PBEsol+U run on TiVO4 (#8), -1.2% biaxial strain in the (010) plane finished: calculated energy gap = 1.1 eV
PBEsol+D3(BJ) run on PbSi5Ge4C2 (#8), +1.5% biaxial strain in the (001) plane finished: density of electronic states g(E) within roughly 0.4 eV on either side of the Fermi level = 0.127 states/eV per atom
PBE+D3(BJ) run on NbPtSe4 (P2/m), at 6 GPa finished: first-shell Nb bond distance (max.) = 2.585 angstrom, relative change in volume ΔV/V0 = -9.256 %
DFT (PBE) run on face-centered cubic molybdenum finished: cell volume per atom = 16 Å^3/atom; vs lab value: Mo (Im-3m): volume 15.59 Å³/atom (diffraction)
r2SCAN+rVV10 run on dipalladium silicide (Pd2Si) (#58), at 15 GPa finished: density of electronic states g(E) within roughly 0.4 eV on either side of the Fermi level = 0.299 states/eV per atom
HSEsol run on MgMnO2 (#12) finished: largest single-site spin moment (m_max) = 4.525 μB
DFT-LDA run on SnMoS4 (#156) (remark: doubtful: it includes the strain energy of another functional's geometry) finished: formation enthalpy = -0.6 eV per atom
PET-OMat-S (machine-learned potential) run on Ti5Al3N8 (#12) finished: Hill-averaged shear modulus GH = 164.5 GPa, Hill Young's modulus EH = 407.2 GPa, Poisson's ratio (Voigt–Reuss–Hill average) = 0.238, vL (polycrystal) = 9.924 km s⁻¹, isotropic aggregate VS = 5.820 km s⁻¹, θD from the mean sound velocity = 915.5 K
DFT-LDA run on Sb3GaPAs3 (#25) finished: formation enthalpy = 0.0 eV per atom
DFT (PBEsol) run on Al3NO3 (#166), -1% uniaxial strain along [0001] finished: ΔE vs. the undeformed cell = 1.362 meV/atom, stress along the uniaxial loading direction (positive for tension) = -4.516 GPa
PBE+U run on Nd3Fe5GeO14 (#143) finished: cell volume per atom = 13 Å^3/atom
r2SCAN+D3(BJ) run on ordered Ga0.4Al0.6As (#119), -1.6% biaxial strain in the (001) plane finished: CBM effective mass = 0.34 mₑ
DFT (PBE) run on stannite copper zinc tin sulphide, +1.6% biaxial strain in the (001) plane finished: lattice strain Δd/d0 of the (001) planes = -1.954 %
HSE06 hybrid DFT run on wurtzite aluminium nitride (#186), +0.75% shear strain between [0001] and [1-100] finished: calculated energy gap = 5.7 eV; vs lab value: unstrained AlN (wurtzite, P63mc): band gap 6.2 eV (300 K, direct)
r2SCAN meta-GGA run on fluorite PrO2 (Fm-3m) finished: cell volume per atom = 13 Å^3/atom; vs lab value: volume 13.08 Å³/atom (diffraction)
revPBE run on LuBiGa2O6 (#164) finished: calculated smallest direct gap = 2.366 eV
SCAN run on Au3As (#221) (remark: doubtful) finished: Fermi velocity averaged over the Fermi surface = 9.170 10⁵ m/s
DFT-LDA run on NbWMo2S8 (#8), -2.4% uniaxial strain along [010] (remark: doubtful: the average over energy may be far from the value at the Fermi level itself, and can even change the other way) finished: density of electronic states g(E) within roughly 0.4 eV on either side of the Fermi level = 0.243 states/eV per atom
DFT (PBEsol) run on lanthanum scandium oxide (LaScO3) (#156), on the lattice of LaLuO3 finished: calculated smallest direct gap = 3.492 eV; vs lab value: unstrained LaScO3 (Pnma): band gap 6.0 eV (onset of optical conductivity)
MS2 run on Li2PbSbBi (#99) finished: cell volume per atom = 28 Å^3/atom
DFT (PBE) run on GaYN2 (#187) finished: elastic stiffness c44 = 83.30 GPa
DFT (PBEsol) run on PdPtSi (#189) finished: crystallographic density Dx = 12.86 g/cc, average nearest-neighbor distance ⟨dNN⟩ = 2.439 angstrom, cell parameter a = 6.415 angstrom, c lattice constant = 3.584 angstrom, Pt-site bond length averaged over the 4 nearest neighbours = 2.429 angstrom
DFT (PBEsol) run on PdNiAg2 (#47), -0.8% biaxial strain in the (010) plane finished: cell volume per atom = 15 Å^3/atom
DFT (PBEsol) run on half-Heusler ScNiBi (#216) finished: calculated energy gap = 0.2 eV